Q: What does r²SCANh give for a Pb(Ga) center (site 1 of 2) in triclinic CdGa2Se2Te2 (#1) (dopant: Pb, 10%)?
A: The theoretical widest gap near the Fermi level is 0.906 eV, the theoretical gap between filled and empty levels is 0.788 eV, the net spin moment of the cell is 1 μB and the largest spin moment on one atom is 0.160 μB.

Task: estimate the WC result for a Te(i)^0 center in trigonal CdGeTeO6 (#149) (cell size N_atoms = 27).
Answer: theoretical widest gap near the Fermi level 1.524 eV and theoretical gap between filled and empty levels 1.524 eV

Q: What does HSE give for a Be(Sn) center in alpha-SnS (#62) (1/16 substitution)?
A: The theoretical widest gap near the Fermi level is 1.424 eV and the theoretical gap between filled and empty levels is 1.424 eV.
Experimentally, undoped SnS (orthorhombic (GeS-type, Pnma)) has a band gap of 1.16 eV (single crystal, 20 K, x-polarised optical absorption).

Task: estimate the HSE result for an Au(Mg) center (5-fold site) in tetragonal Mg3BN3 (#123) (1/24 substitution).
Answer: theoretical widest gap near the Fermi level 1.149 eV, theoretical gap between filled and empty levels 0.000 eV and largest spin moment on one atom 0.195 μB

Task: estimate the DD-PBE0 result for a H(O) center (site 2 of 5) in triclinic Li4MoO5 (#2) (1/20 substitution) (remark: doubtful).
Answer: theoretical widest gap near the Fermi level 2.811 eV

Q: What does DFT-LDA give for an Ir(Al) center in cubic Sr2AlNbO6 (#225) (1/4 substitution)?
A: The theoretical widest gap near the Fermi level is 1.922 eV and the theoretical gap between filled and empty levels is 1.922 eV.

Q: What does PBE0-1/3 give for S substituting for Br (2-fold site) in CsBr3 (R-3m) (1 in 24) (remark: doubtful)?
A: The theoretical widest gap near the Fermi level is 2.965 eV and the theoretical gap between filled and empty levels is 2.965 eV.

Task: estimate the HSE result for a V(Si)^0 center (site 4 of 4) in monoclinic SnSi7C8 (#5) (cell size N_atoms = 48).
Answer: theoretical widest gap near the Fermi level 0.626 eV, theoretical gap between filled and empty levels 0.430 eV, net spin moment of the cell 2 μB and largest spin moment on one atom 0.459 μB